DFT results

1. C15 Ir2Y (Fd-3m, cubic): HSE calculated band-gap energy 0.00 eV [experimental value: band gap 0 eV (a metal, no gap)]
2. AlNaSe2 (I-42d, tetragonal): DFT-LDA calculated band-gap energy 2.40 eV
3. Ba3CaH4N4 (I4mm): PBE0 calculated band-gap energy 3.33 eV
4. Y2GaScInN5 (Cm, monoclinic): HSE calculated band-gap energy 2.56 eV
5. Tl2CuAgS4 (I-42m, tetragonal), +1.2% biaxial strain in the (001) plane: HSE calculated band-gap energy 0.16 eV
6. ordered In0.2Al0.8Sb (I-4, tetragonal): DD-r2SCANH calculated band-gap energy 1.83 eV
7. RuNi3Si2 (P4mm): HSE calculated band-gap energy 0.00 eV
8. α-AuO2F6: SCAN+rVV10 calculated band-gap energy 0.68 eV
9. Ti5Mg (P-6m2, hexagonal), at 5 GPa: HSE03 calculated band-gap energy 0.00 eV
10. ScLuTe2BrCl (Pmm2, orthorhombic), -3% biaxial strain in the (001) plane: HSE06+D3 calculated band-gap energy 1.08 eV
11. CdHg4Se4Te (I-4m2): GGA-PBEsol calculated band-gap energy 0.00 eV
12. Mo2ZrN3 (P4/nmm, tetragonal): HISS calculated band-gap energy 0.00 eV
13. ZrHf2S4Se2 (Cm, monoclinic): DFT-LDA calculated band-gap energy 0.37 eV
14. ordered Si0.5Ge0.5 (C2/c, monoclinic): HSE calculated band-gap energy 1.06 eV [experimental value: Si0.5Ge0.5 (alloy, amorphous): optical gap 1.43 eV (film, hydrogenated a-Si,Ge:H, about 50 at.% Ge, magnetron sputtered, Tauc plot)]
15. Li2SiS3 (Cc, monoclinic): DFT-LDA calculated band-gap energy 3.11 eV
16. Cr3Ta4 (I4/mmm, tetragonal), on the lattice of Ta4Mo3: HSE calculated band-gap energy 0.00 eV
17. ordered Mg0.8Zn0.2Se (I-4m2, tetragonal): PBEsol+U calculated band-gap energy 2.22 eV
18. BaSbAsO6 (P312, trigonal), at 4 GPa: HSE calculated band-gap energy 5.28 eV
19. ZnMg5Te6 (P-31m, trigonal): HSE calculated band-gap energy 0.52 eV
20. Ga3In2As4Sb (R3m, rhombohedral): PBE0 calculated band-gap energy 0.71 eV
21. Pd7In (I4/mmm), +3% uniaxial strain along [100]: rev-vdW-DF2 calculated band-gap energy 0.00 eV
22. CuAu-type copper indium sulfide: SOGGA (remark: doubtful: the gap is so narrow that the bands may be crossed or inverted) calculated band-gap energy 0.03 eV [experimental value: CuInS2 (I-42d): band gap 1.39 eV (powder, diffuse reflectance)]
23. CrSnInF6 (P3, trigonal): DFT-LDA calculated band-gap energy 1.57 eV
24. Au3Na2KSb2 (R-3m, rhombohedral): N12-SX calculated band-gap energy 0.26 eV